Simulation summary

Cu2AgTaS2Te2 (P2); PBE0; calculated bandgap: 2.82 eV
Cd4Se3S (P-43m); HSE06@PBE; calculated bandgap: 1.53 eV
(0 0 1)-oriented TiRuGe surface (P4/nmm), 6.1 Å thick film; PBEsol; calculated bandgap: 0.00 eV
NiCuAl2 (P4/mmm); optB86b-vdW; calculated bandgap: 0.00 eV
(1 1 0)-oriented CoN surface (F-43m), 7.5 Å thick film; PBE; calculated bandgap: 0.00 eV
Ta2AsPO10 (C2); PBEsol0; calculated bandgap: 5.93 eV
Hf2ZrC3 (Immm), (001) surface, 19.6 Å film; PBE; calculated bandgap: 0.00 eV
(0 1 0)-oriented InGaN2 surface (Cm), 5.0 Å thick film; PBEsol; calculated bandgap: 0.64 eV; vs experiment: In0.5Ga0.5N (alloy, wurtzite, P63mc): band gap = 1.75 eV (film, 295 K, optical absorption)